DFT results

HSE06 gives Zn3CdSe4 (space group P-43m, no. 215) a calculated smallest valence-to-conduction band separation at the same k-point of 2.04 eV, a calculated band gap with SOC of 1.90 eV, a density ρ of 5.28 g/cm³ and a formation energy with respect to competing phases of 13 meV atom⁻¹. In the lab, Zn3CdSe4 (alloy, F-43m) shows a band gap of 2.46 eV (film, 15 K, photoluminescence).